Calculated properties

According to PBEsol, orthorhombic Al-Ag-Cu compound AlAgCu (Imma, no. 74) has a crystal density of 7.192 g/cm3, an avg. NN distance r<sub>NN</sub> of 2.598 Å, a unit cell dimension a of 4.879 Å, a lattice parameter b of 5.306 Å, a unit-cell edge length c of 7.077 Å and a ⟨d<sub>NN</sub>⟩ (Al site, 16-fold coordination) of 3.005 Å.
Experiment gives PbZrO3 (Pbam) a volume of 14.27 Å³/atom (100 K, diffraction). At the MACE-MPA-0 (machine-learned potential) level, tetragonal PbZrO<sub>3</sub> (lead zirconate) (P4mm, no. 99) shows an atomic volume of 15.2 Å³/atom.